First-principles data

| Formula | Symmetry | System | Method | Result | experimental value |
|---|---|---|---|---|---|
| Ag2LiSb | P6_3/mmc | - | HSE06 | mean atomic volume 20.4 Å3/atom | - |
| MgLu3O | Pm-3m | (111) biaxial strain, ε∥ = +3%, ε⊥ = 0 | r²SCAN | near-Fermi-level density of states (DOS, window half-width ≈ 0.2 eV) 0.544 states/eV per atom; elastic strain energy 22.11 meV/atom; mean in-plane stress (negative in compression) 5.334 GPa | - |
| Cs2ThCl4I2 | C2/m | - | r²SCAN | mass per unit volume 4.113 g/cm3; mean nearest-neighbour distance 2.989 Å; a-axis lattice constant 14.60 Å; lattice parameter b 7.827 Å; unit-cell edge length c 6.317 Å; β angle of the conventional unit cell 91.65 deg | - |
| Nb2MoRu9 | P-3m1 | - | r²SCAN | wavenumber of the lowest-lying optical phonon at the Brillouin zone centre (negative if imaginary) 99.58 cm-1 | - |
| CsAlTe2 | I4/mcm | - | evGW@r2SCAN | calculated direct gap Eg,dir 3.876 eV | - |
| GaAl2N3 | Immm | - | LDA | mean atomic volume 8.5 Å3/atom | - |
| orthorhombic tin selenide | Pnma | [100] axis strained uniaxially by +0.8% | evGW@r2SCAN | calculated direct gap Eg,dir 1.397 eV | unstrained SnSe (orthorhombic layered, Pnma): smallest direct gap 1.06 eV (single crystal, 300 K, spectroscopic ellipsometry) |
| NaIn3P2Te2 | P-4m2 | at the lattice parameters of NaIn3P2Se2 | HSE06 | calculated direct gap Eg,dir 1.673 eV | - |